DFT results

Formula & Space group & System & Functional & Result & experiment \\
\hline
CaIrO3-type Al$_2$O$_3$ & Cmcm & - & r2SCAN & net spin moment 0.00 μB per atom & - \\
LaFe$_2$Al$_2$B & P4/mmm & - & r2SCAN & G-modulus 77.6 GPa; modulus of elasticity in tension 184 GPa & - \\
VNiGa & P63/mmc & - & PBEsol & bulk modulus 178 GPa & - \\
trigonal KLiSO$_4$ & - & (11-20) surface & r²SCAN+rVV10 & surface energy per unit area 0.53 J/m^2 & - \\
Cu$_4$Mo$_5$O$_{17}$ & P-1 & - & r²SCAN+U+rVV10 & atomic volume 12.0 A^3/atom & volume 12.15 Å³/atom (diffraction) \\
TiMoGe & Pnma & - & r2SCAN & crystal density 7.60 g/cm^3; energy above the convex hull of competing phases -5 meV/atom; cohesive energy per atom 5.24 eV per atom; density of states at the Fermi energy 0.45 per eV per atom & - \\
Li$_2$(BF$_4$)F & I4$_1$/amd & - & derived from diffusion Monte Carlo on cohesion (with LDA's fixed nodes) and from the RPA on formation and cohesion (on r²SCAN's orbitals) & RPA underestimation of the cohesive energy 0.30 eV per atom & - \\
Fe$_2$Ti$_2$O$_7$ & C2/m & - & r²SCAN+U & crystal density 3.92 g/cm^3; energy above the convex hull of competing phases 91 meV/atom & - \\
Ca$_2$OsH$_6$ & Fm-3m & - & r2SCAN & energy cost of H$_2$ loss 2.12 eV per molecule; mass loss as H$_2$ in the first decomposition step 2.19 % & - \\
Cr$_3$MnAl$_2$ & P4mm & - & r2SCAN & bulk modulus 93 GPa & - \\
Ag$_4$TeSe$_2$ & C2/m & - & G₀W₀@r²SCAN & lowest direct QP gap from one-shot GW starting from r2SCAN 0.28 eV; energy of the minimum direct gap above E$_g$ in r²SCAN-based G₀W₀ 0.00 eV & - \\
Na$_2$HgTe$_2$ & Ibam & - & r²SCAN+rVV10 & formation energy -0.71 eV per atom & - \\